compound; space group; system; method; cell volume per atom [Å^3/atom]; observed
cadmium sulfide; P6_3mc, no. 186; -; DFT-r2SCAN; 25.5; CdS (F-43m): volume 24.81 Å³/atom (diffraction)
B4 zinc oxide; -; +1.5% uniaxial strain along [11-20]; DFT-PBE; 12.5; unstrained ZnO (P63mc): volume 11.90 Å³/atom (293 K, diffraction)
GaInNAs; R3m, no. 160; at 4 GPa; rVV10; 18.0; -
vanadium molybdenum iron oxide V6Mo2FeO18; C2, no. 5; -; PBE+U; 13.9; -
ordered Sn0.25Ge0.75; P3m1, no. 156; +0.5% uniaxial strain along [0001]; DFT (LDA); 25.0; -
gold aluminum bromide AuAlBr4; R-3m, no. 166; -; DFT (LDA); 23.7; -
ordered Ga0.75Al0.25As; P3m1, no. 156; -; DFT-PBEsol; 22.7; -
ordered PbSe0.5Te0.5; C2/m, no. 12; C2/m order; DFT-PBE; 33.0; -